Calculated properties

formula & space group & system & theory & remark & result & experiment \\
\hline
YC6 & R-3m, rhombohedral & - & PBEsol & - & formation energy per atom -0.08 eV atom⁻¹ & - \\
Bi2As2STe5 & R3m & - & r2SCAN+SOC & - & calculated energy band gap 0.00 eV & - \\
Ru2CoAl3 & Cmmm, orthorhombic & - & SevenNet-l3i5 (machine-learned potential) & without LO-TO splitting & highest Γ-point phonon frequency 356 1/cm & - \\
MgYInCu & F-43m & on the lattice of MgYAgCu & r²SCAN & - & bulk resistivity at room temperature 15.8 μΩ cm & - \\
K2GaH5 & P4/mmm, tetragonal & - & LDA & - & cell volume per atom 13.8 Å³/atom & - \\
CrRh4 & I4/m, tetragonal & - & PBEsol & - & average DOS within approximately ±0.2 eV of the Fermi level 1.131 states/eV per atom; spin polarisation near the Fermi level 9.98 %; maximum spin magnetic moment on a single atom 1.546 Bohr magnetons & - \\
Ge3Si & P-4m2 & at 8 GPa & PBEsol & - & lowest optical phonon frequency at Γ (imaginary shown as negative) 59.26 1/cm & - \\
ZnTe & P6422 & -1.2% biaxial strain in the (11-20) plane & PBEsol & without LO-TO splitting & highest Γ-point phonon frequency 210 1/cm & unstrained ZnTe (F-43m): highest zone-centre phonon 176.8 cm⁻¹ (inelastic neutron scattering at room temperature) \\
ScCu4Ga & Cmmm & - & r2SCAN+SOC & - & average DOS within approximately ±0.2 eV of the Fermi level 0.479 states/eV per atom & - \\
YTiMoIr2 & I-4m2 & - & PBEsol & - & average DOS within approximately ±0.2 eV of the Fermi level 0.673 states/eV per atom; Hill-averaged shear modulus GH 56.18 GPa; VRH-averaged elastic modulus E 152.8 GPa; C11 257.0 GPa; C12 131.7 GPa; C13 149.2 GPa & - \\
ScIn2GaN4 & C2/m, monoclinic & - & PBEsol & doubtful & static dielectric constant κ 64.9 & - \\
KNaIn2Br4 & P2/m, monoclinic & - & DD-r2SCANH & - & calculated energy band gap 4.24 eV & - \\